DFT (r2SCAN) run on orthorhombic LiInTe2 (space group Imma, #74) (remark: doubtful: it includes the strain energy of another functional's geometry) finished: formation energy from the elements = -0.62 eV atom⁻¹
DFT-LDA run on hexagonal CuSe (space group P63mc, #186) (remark: doubtful: it includes the strain energy of another functional's geometry) finished: formation energy from the elements = -0.08 eV atom⁻¹ [measured: CuSe (P63/mmc): formation enthalpy = -39.6 kJ/mol (at 298 K, by calorimetry)]
rev-vdW-DF2 run on monoclinic CrMoO6 (space group P21/m, #11) finished: formation energy from the elements = -1.87 eV atom⁻¹
DFT (PBEsol) run on tetragonal RbYV2O6 (space group P4/mmm, #123) (remark: doubtful: it includes the strain energy of another functional's geometry) finished: formation energy from the elements = -2.64 eV atom⁻¹
MS2 run on orthorhombic BC2P (space group Pmm2, #25) (remark: doubtful: it includes the strain energy of another functional's geometry) finished: formation energy from the elements = 0.16 eV atom⁻¹
SCAN run on TlGa3AlN5 (space group R3m) (remark: doubtful: it includes the strain energy of another functional's geometry) finished: formation energy from the elements = -0.43 eV atom⁻¹
MACE-MPA-0+D3(BJ) (machine-learned potential) run on tetragonal HfZr2SnO8 (space group I-4, #82) finished: formation energy from the elements = -3.17 eV atom⁻¹
DFT-LDA run on hexagonal AgIn3 (space group P63/mmc, #194) (remark: doubtful: it includes the strain energy of another functional's geometry) finished: formation energy from the elements = 0.12 eV atom⁻¹
MS2 run on L12 Mg3Sn finished: formation energy from the elements = -0.16 eV atom⁻¹
DFT (PBEsol) run on monoclinic HfSi3O8 (space group P2/m, #10) finished: formation energy from the elements = -2.90 eV atom⁻¹
DFT (PBE) run on cubic BaSrInBiSe6 (space group F-43m, #216) finished: formation energy from the elements = -0.71 eV atom⁻¹
DFT-LDA run on tetragonal Ba3GeSe4 (space group P4/mmm, #123) (remark: doubtful: it includes the strain energy of another functional's geometry) finished: formation energy from the elements = -1.47 eV atom⁻¹
DFT (PBEsol) run on TaMoC2 (space group P4/mmm) finished: formation energy from the elements = -0.29 eV atom⁻¹
DFT-LDA run on MnZrO3 (space group R3c) finished: formation energy from the elements = -2.87 eV atom⁻¹
DFT (PBEsol) run on trigonal Hf6CO (space group P312, #149) finished: formation energy from the elements = -0.99 eV atom⁻¹
rev-vdW-DF2 run on BaFeCO2 (space group P4/mmm) finished: formation energy from the elements = -0.90 eV atom⁻¹